Calculated properties

| Compound | Space group | System | Functional | Computed smallest direct gap [eV] | experiment |
|---|---|---|---|---|---|
| BrF3 | Cmc2_1, no. 36 | +3% axial strain along [001] at fixed cross-section | HSE06@PBE | 4.283 | - |
| CdZn5S5Se | P3m1 | -1% biaxial strain in the (11-20) plane | HSE06@PBE | 2.228 | - |
| BaCaHfSnO6 | F-43m, no. 216 | - | HSE06@PBE | 5.658 | - |
| GaAl2N3 | P-3m1, no. 164 | under biaxial strain of -1.2% in the (0001) plane | DFT (PBE) | 2.746 | GaAl2N3 (alloy, P63mc): band gap = 4.87 eV (film, optical transmittance and reflectance) |